{"compound": "CaCeFe2O6", "space_group": "R32", "method": "CHGNet 0.3.0 (machine-learned potential)", "average volume per atom [Å^3/atom]": 11.8}
{"compound": "zinc-blende cadmium selenide", "space_group": "F-43m", "method": "PET-MAD-S 1.6+D3(BJ) (machine-learned potential)", "average volume per atom [Å^3/atom]": 28.4, "experiment": "CdSe (P63mc): volume = 28.05 Å³/atom (diffraction)"}